First-principles data

* monoclinic ordered ReS₁.₂₅Se₀.₇₅ in Pm: PBE+D3(BJ) atomic volume 18.3 Å^3/atom
* Au$_{2}$As$_{2}$P in C2/m, monoclinic: r2SCAN atomic volume 21.7 Å^3/atom
* CdZnTeSe in R3m: LDA atomic volume 27.1 Å^3/atom
* cementite-type Pd$_{3}$P: PBEsol atomic volume 14.3 Å^3/atom [experiment: volume = 14.35 Å³/atom (diffraction)]